First-principles data

MoCuO4 (space group Cmmm) by r²SCAN → calculated Eg 0.0 eV
Ba2SrSn2O7 (space group I4/mmm) by HSE06 → me* 0.35 m₀
A15 V3Sn, ε_biax = -1.5% in the (111) plane by r²SCAN+SOC → cell volume per atom 15 Å3/atom; vs experimental value: unstrained V3Sn (Pm-3n): volume 15.35 Å³/atom (diffraction)
TiRuSi (space group Pnma), ε_biax = -4.5% in the (001) plane by r²SCAN → cell volume per atom 14 Å3/atom; vs experimental value: unstrained TiRuSi (Ima2): volume 14.16 Å³/atom (diffraction)
Rb2TeCl4I2 (space group I4/m) by PET-OMat-S (machine-learned potential) → bulk modulus 6 GPa
La3Mg4Lu (space group P4/mmm) by PBEsol+U+SOC → calculated Eg 0.0 eV
Bi2WO6 (space group Aea2), -4.5% biaxial strain in the (001) plane, other dimensions held by r²SCAN (remark: doubtful) → me* 1.60 m₀
ordered SrMg0.5Cd1.5 (space group Cm), using the Sr2MgAl3 cell parameters by PET-OMat-S (machine-learned potential) → bulk modulus 49 GPa
ordered ScHf0.5Zr1.5Zn3 (space group I4mm) by HSE06 → calculated Eg 0.0 eV
TaMoCN (space group P3m1) by r²SCAN → mean density of states in a window of roughly ±0.2 eV centred on EF 0.261 states/eV per atom
Nb3V5Pt (space group Imm2) by PET-OMat-S (machine-learned potential) → formation energy from the elements -0.1 eV atom⁻¹
AsTe2 (space group R-3m) by r²SCAN+D3(BJ) → mean density of states in a window of roughly ±0.2 eV centred on EF 0.754 states/eV per atom
FeCoAs (space group P-62m) by rSCAN (remark: doubtful) → cell volume per atom 12 Å3/atom
Al4N2AsBi (space group P3m1), under an applied pressure of 10 GPa by r²SCAN → mean density of states in a window of roughly ±0.2 eV centred on EF 0.208 states/eV per atom
In7P2AsSb4 (space group R3m) by r²SCAN → formation energy from the elements -0.2 eV atom⁻¹
ordered PbWS1.5Se2.5 (space group P3m1) by rev-vdW-DF2 → cell volume per atom 23 Å3/atom
In5P4Sb (space group I-4m2), -0.75% uniaxial strain along [001] by r²SCAN → unit-cell parameter a 4.281 angstrom, unit cell dimension c 29.89 angstrom, density 4.968 g/cc, mean nearest-neighbor separation 2.593 angstrom, min. Sb–1NN distance 2.766 angstrom, maximum first-shell bond length around antimony 2.766 angstrom
Cd3STe2 (space group P3m1) by Stillinger-Weber (force field) → Voigt–Reuss–Hill shear modulus 24.14 GPa, Young's modulus (Voigt–Reuss–Hill average) 61.94 GPa, C11 80.25 GPa, C12 32.39 GPa, C13 29.01 GPa, C33 86.98 GPa
zinc-blende magnesium selenide (space group F-43m), ε_biax = +1.5% in the (001) plane by PET-OMat-S (machine-learned potential) → cell volume per atom 27 Å3/atom
ordered LaPtSi0.5Ge1.5 (space group Amm2), uniaxially strained by -1.5% along [001] by PBEsol → mean density of states in a window of roughly ±0.2 eV centred on EF 0.366 states/eV per atom, tension-positive uniaxial stress -1.885 GPa
ordered PbSe0.8Te0.2 (space group Immm) by r²SCAN → unit-cell parameter a 4.415 angstrom, b lattice parameter 6.266 angstrom, unit cell dimension c 22.09 angstrom, density 8.040 g/cc, mean nearest-neighbor separation 3.090 angstrom
tetragonal spinel ZnV2O4, under an applied pressure of 6 GPa by BEEF-vdW → calculated Eg 0.0 eV
hafnium lead carbide MAX phase by PBEsol → formation energy from the elements -0.7 eV atom⁻¹
ZnSnCl6 (space group R-3) by rMS-RPBEl → cell volume per atom 26 Å3/atom
Al2GaPAs2 (space group Imm2) by LDA → calculated Eg 1.3 eV
fcc Ar (space group Fm-3m) by HSE06+D3 → cell volume per atom 43 Å3/atom
WRu2Ni3Al4 (space group P4mm) by WC → mean density of states in a window of roughly ±0.2 eV centred on EF 0.615 states/eV per atom
BaAgCu2 (space group R-3m) by HISS → calculated Eg 0.0 eV
argyrodite Li6PO5Cl by LAK → formation energy from the elements -2.4 eV atom⁻¹
Pd7Al (space group P-1) by PET-MAD-S 1.6 (machine-learned potential) → Voigt–Reuss–Hill shear modulus 42.28 GPa, Young's modulus (Voigt–Reuss–Hill average) 117.2 GPa, Poisson's ratio νH in the Hill approximation 0.385, speed of sound (longitudinal, polycrystalline) 4.559 km s⁻¹, transverse elastic wave velocity in the polycrystal 1.969 km s⁻¹, Debye temperature from elastic constants 270.4 K
RuCo3Ni2 (space group Amm2) by SevenNet-0 (machine-learned potential) (remark: without LO-TO splitting) → highest optical phonon frequency at Γ 258 cm-1
Fe2PtPd3Ir2 (space group Pmmm) by PET-OMat-S (machine-learned potential) → lowest zone-center optical phonon frequency (negative if imaginary) 77.67 cm-1